1. AgMo₃ (space group #123): DFT (PBEsol) bulk modulus 207 GPa
2. CoNiGeSi (space group #11), -4.5% biaxial strain in the (001) plane, other dimensions held: SevenNet-0 (machine-learned potential) energy relative to the unstrained cell 70.63 meV/atom, mean in-plane stress, positive in tension -23.17 GPa
3. CoNbS₄ (space group #187): PET-OMat-S (machine-learned potential) (remark: doubtful: it includes the strain energy of another functional's geometry) energy of formation -0.57 eV/atom
4. Si₂GeO₆ (space group #5), -1.6% biaxial strain in the (010) plane: DFT (PBE) longest distance from O to its first shell of neighbours 1.754 Å, strain normal to the (010) plane 0.624 %
5. θ-TaN (space group P-6m2): DFT (PBEsol) density of states within about 0.2 eV of the Fermi level 0.035 states/eV per atom, shear modulus (Hill average) 256.0 GPa, Young's modulus (Hill average) 622.4 GPa, elastic constant C11 673.5 GPa, elastic constant C12 219.1 GPa, elastic constant C13 161.8 GPa; vs experiment: TaN (hexagonal): Young's modulus = 590 GPa
6. Cr₄AlN₃ (space group #194): DFT (PBE) density of states within about 0.4 eV of the Fermi level 0.895 states/eV per atom, spin polarisation near the Fermi level 37.93 %, largest spin moment on one atom 1.837 μB
7. stannite CuZn₂GaSe₄ (space group #121): DFT (PBE) volume 23.2 Å³/atom
8. PtPd₂NiSi₄ (space group #6), -0.8% biaxial strain in the (001) plane: PET-OMat-S (machine-learned potential) energy relative to the unstrained cell 1.154 meV/atom, mean in-plane stress, positive in tension -1.669 GPa
9. YSc₂N₃ (space group #71): DFT (LDA) lowest optical phonon at the zone centre (negative if imaginary) 158.0 cm⁻¹
10. V₄InC₃ (space group #194), +1.5% biaxial strain in the (0001) plane: DFT (PBE) lattice constant a 3.005 Å, lattice constant c 23.21 Å, density 6.487 g/cm³, mean distance to the nearest neighbour 2.165 Å, shortest distance from V to its first shell of neighbours 2.010 Å, longest distance from V to its first shell of neighbours 2.118 Å
11. Zr₂SSe₃ (space group #5): DFT (PBE) energy of formation -1.12 eV/atom
12. PtNi₃GeSi₃ (space group #6): DFT (PBE) bulk modulus 158 GPa
13. beta-Mn2V2O7 (space group C2/m), +2% biaxial strain in the (100) plane: PBE+U net moment 0.91 μB/atom
14. Ti₄Ni₃P₈ (space group #115), -2.4% biaxial strain in the (001) plane: AM05 density of states within about 0.4 eV of the Fermi level 0.455 states/eV per atom
15. Li₄YTaO₆ (space group #5): DFT (PBEsol) shortest distance from O to its first shell of neighbours 1.986 Å, longest distance from O to its first shell of neighbours 2.385 Å
16. ZrSnS₂Se₂ (space group #156): PBE+D3(BJ) volume 23.6 Å³/atom
17. SbAsSe₂Te, two-dimensional structure: DFT (PBEsol) lowest optical phonon at the zone centre (negative if imaginary) 53.28 cm⁻¹
18. HfMoN (space group Pm): DFT (r2SCAN) volume 13.5 Å³/atom
19. Sr₂HfSnO₆ (space group #87): SevenNet-l3i5 (machine-learned potential) (remark: without LO-TO splitting) top optical phonon 775 cm-1
20. CaNi2Si2 (space group I4/mmm): DFT (PBEsol) (remark: without LO-TO splitting) top optical phonon 361 cm-1
21. SiC (space group #187): DFT (LDA) volume 10.6 Å³/atom; vs experiment: SiC (R3m): volume = 10.33 Å³/atom (diffraction)
22. MgGeTe₃ (space group #6): rev-vdW-DF2 (remark: doubtful: the gap is so narrow that the bands may be inverted) hole mass (harmonic mean over directions) 0.474 m_e
23. LaAlO₃ (space group #140): MS2 hole mass (harmonic mean over directions) 1.401 m_e
24. Ag2Cu7Sn3 (space group P3m1): DFT (r2SCAN) (remark: doubtful: it includes the strain energy of another functional's geometry) energy of formation 0.11 eV/atom